formula & space group & system & method & refractive index n at 589 nm with electron-hole interaction & lab value \\
\hline
In$_2$MgO$_6$Si & R$\bar{3}$ & - & HSE06+BSE & 2.035 & - \\
SrAl$_2$S$_4$ (strontium thioaluminate) & I422 & - & HSE06+BSE & 2.351 & - \\
CsRbK4Te2H2 & I4/mmm & - & HSE06+BSE & 2.370 & - \\
wurtzite BeO & P63mc & -1% uniaxial strain along [1-100] & G0W0+BSE & 1.734 & unstrained BeO (P63mc): refractive index = 1.724 (at 589 nm) \\
N$_4$Si$_2$SrZn & I$\bar{4}$ & lattice parameters set to CaZnSi$_2$N$_4$ values & G0W0+BSE & 2.276 & - \\
Ga$_2$GeMgO$_6$ & R3 & - & HSE06+BSE & 1.998 & - \\
BaSr3O4 & Pm-3m & +1% biaxial strain in the (001) plane & HSE06+BSE & 2.012 & - \\
Lu$_2$S$_7$Si$_2$ & C2/m & - & HSE06+BSE & 2.651 & - \\
BrClPb & P3m1 & - & HSE06+BSE & 2.413 & - \\
HIOSr & P6$_3$mc & at a pressure of 1.5 GPa & G0W0+BSE & 1.922 & - \\
HfO$_2$ (hafnia) & Pca2$_1$ & ε$_{biax}$ = -2% in the (001) plane & HSE06+BSE & 2.255 & unstrained HfO2 (phase not stated): refractive index = 1.95 (infrared) \\
Y$_2$Ge$_2$O$_7$ (yttrium pyrogermanate) & C2/m & - & HSE06+BSE & 1.876 & Y2Ge2O7 (P41212): refractive index = 1.84 \\
AlB4N5 & I-4 & - & HSE06+BSE & 2.148 & - \\
gallium aluminum nitride (GaAl$_2$N$_3$) & P6$_3$mc & ε$_{biax}$ = -0.5% in the (0001) plane & HSE06+BSE & 2.262 & GaAl2N3 (alloy, P63mc): refractive index = 2.176 (film, in the basal plane, prism coupling at 632.8 nm) \\
Li2Al2Se3Te & C2 & - & HSE06+BSE & 2.558 & - \\
gallium aluminum nitride (GaAl$_3$N$_4$) & P$\bar{4}$3m & - & HSE06+BSE & 2.255 & - \\